Cd2ZnTe3 in P3m1 / DFT-PBE / B0 38 GPa
MgScSe2I in I-4m2 / DFT-PBEsol / B0 44 GPa
tetragonal ordered Ta0.5Nb0.5Ga3 in P4/mmm, no. 123 / PET-OMat-S (machine-learned potential) / B0 126 GPa
orthorhombic CoFe in Cmmm, no. 65 / DFT-PBEsol / B0 219 GPa [measured: CoFe (Pm-3m): bulk modulus = 188 GPa (300 K)]
monoclinic ordered GaP0.75As0.25 in Cm, no. 8 / DFT-PBEsol / B0 81 GPa
CuAu-ordered GaP0.5As0.5 in P-4m2, no. 115 / GFN1-xTB (tight binding) / B0 63 GPa
Au2Bi in Fd-3m / PET-OMat-S (machine-learned potential) / B0 104 GPa
Zr2MoWFe8 in P3m1 / PET-OMat-S (machine-learned potential) / B0 108 GPa